compound	space group	system	lab value	method	remark	result
Pt1 Te4 Ti1	P2/m, monoclinic	-	-	LDA	-	DOS within ~0.2 eV of E_F 0.627 states/eV per atom; largest local magnetic moment (spin contribution) 0.000 μB
GaAl3N4	Pmm2	-	-	PBE	-	cell volume per atom 10.9 Å³ per atom
FeO	I-4m2	at 6 GPa	FeO (R-3m) at ambient pressure: volume = 10.04 Å³/atom (12 K, diffraction)	LDA	-	cell volume per atom 9.4 Å³ per atom
Be3 Cu1 O4	Amm2, orthorhombic	-	-	PBE	-	net magnetization 0.12 μ_B/atom
titanium orthosilicate (TiSiO4)	Cmmm, orthorhombic	under biaxial strain of +1.6% in the (010) plane, other dimensions fixed	-	TPSS	-	calculated band-gap energy 1.30 eV
Ge1 Sn1	P63mc, hexagonal	-	-	PBE	-	ΔE relative to Imm2 -16.32 meV per atom
Hg1 I1 P1 Zn1	Pmm2, orthorhombic	ε_biax = -2% in the (001) plane	-	PBEsol	-	E_strained − E_unstrained 5.628 meV per atom; half-trace of the in-plane stress tensor (compression negative) -1.595 GPa
Hf1 O9 Pb3 Ti2	P4/mmm, tetragonal	-	-	HSE06	doubtful: the step to a band edge, which was taken from another method's bands, may not hold here	calculated minimum direct band gap 2.987 eV
beta-AlNi	-	-	shear modulus = 71.5 GPa (B2, 298 K), Young's modulus = 190 GPa, Poisson's ratio = 0.31 (single crystal, aggregate average of measured single-crystal constants)	PBEsol	-	DOS within ~0.2 eV of E_F 0.410 states/eV per atom; ⟨v_F⟩ 7.311 10⁵ m/s; modulus of rigidity (Hill average) 78.56 GPa; E_Hill 204.8 GPa; Poisson's ratio (Voigt–Reuss–Hill average) 0.303; polycrystalline longitudinal elastic wave velocity v_l 6.772 km/s
As1 In3 Sb2	Imm2, orthorhombic	+1.5% uniaxial deformation along [100], cell otherwise fixed	-	PBEsol	-	lowest zone-centre optic mode frequency (negative when imaginary) 33.70 cm⁻¹
Ag1 Co1 Cu2	Pmmm, orthorhombic	-	-	PBE	-	density 9.197 g/cm³; mean nearest-neighbour (NN) spacing 2.565 Å; cell parameter a 2.705 Å; unit cell dimension b 3.427 Å; c lattice constant 5.724 Å; average distance from the Cu site to its 11 nearest neighbors 2.622 Å
Al2 Ga1 N4 Y1	P-42m, tetragonal	+0.5% strain applied along the [001] axis	-	HSE06@PBE	-	calculated band-gap energy 3.05 eV
B2 CaCd	-	-	a = 3.83 Å (bcc)	PBE	-	density 4.452 g/cm³; mean nearest-neighbour (NN) spacing 3.331 Å; cell parameter a 3.846 Å; average distance from the Cd site to its 8 nearest neighbors 3.331 Å
W2GeSiO8	Pmmm	+6.75% shear strain between [001] and [100]	-	PBE	-	mean nearest-neighbour (NN) spacing 1.888 Å; min. O–1NN distance 1.831 Å; maximum distance from O to its first-shell neighbors 2.035 Å
Cd1 Cu2 O6 Sn3	P4mm, tetragonal	ε_biax = -0.75% in the (001) plane	-	PBE+D3(BJ)	-	net magnetization 0.02 μ_B/atom
Co3Cu	I4/mmm	-1.6% biaxial strain in the (110) plane	-	PET-OMat-S (machine-learned potential)	-	E_strained − E_unstrained 5.992 meV per atom; half-trace of the in-plane stress tensor (compression negative) -5.454 GPa
InGa3O6	R3	-1.2% biaxial strain in the (0001) plane	-	PBEsol	-	E_strained − E_unstrained 4.231 meV per atom; half-trace of the in-plane stress tensor (compression negative) -5.180 GPa
O10 Sb1 Sr5 V2	Cm, monoclinic	-	-	PBE+U	-	net magnetization 0.17 μ_B/atom
Ru2Si	Pnma	-	-	r²SCAN	-	maximum distance from Ru to its first-shell neighbors 2.872 Å
PbSb	Fm-3m	on the lattice of PbBi	-	PBE	-	modulus of rigidity (Hill average) 14.63 GPa; E_Hill 37.64 GPa; C11 68.22 GPa; C12 9.86 GPa; C44 8.86 GPa; Poisson's ratio (Voigt–Reuss–Hill average) 0.286
Ge1 Pd2	P63/mmc, hexagonal	pressure: 4.5 GPa	-	WC	-	calculated band-gap energy 0.00 eV
cubic perovskite barium zirconate	-	+1.2% strain applied along the [001] axis	unstrained BaZrO3 (cubic perovskite, Pm-3m): smallest direct gap = 4.89 eV (UV-visible transmittance)	LDA	-	calculated minimum direct band gap 3.237 eV
hexagonal gallium nitride	-	ε_biax = -0.5% in the (0001) plane	-	PBEsol+D3(BJ)	-	E_strained − E_unstrained 0.699 meV per atom; half-trace of the in-plane stress tensor (compression negative) -2.021 GPa
Ga1 Ge1 Sb1 Te4	-	nanosheet	-	PBE	doubtful	work function φ 4.98 eV